First-principles data

orthorhombic NbMoO₅ (Amm2), +1% biaxial strain in the (010) plane by GGA-PBEsol => lattice constant a 3.833 Å, lattice constant b 3.809 Å, lattice constant c 12.99 Å, density 4.707 g/cm³, mean distance to the nearest neighbour 1.903 Å, shortest distance from O to its first shell of neighbours 1.823 Å
Cu2FeSnS4 (Fmm2), +1.5% biaxial strain in the (001) plane by SevenNet-l3i5 (machine-learned potential) => volume 20.2 Å³/atom; vs experiment: unstrained Cu2FeSnS4 (P-42m): volume = 19.84 Å³/atom (diffraction)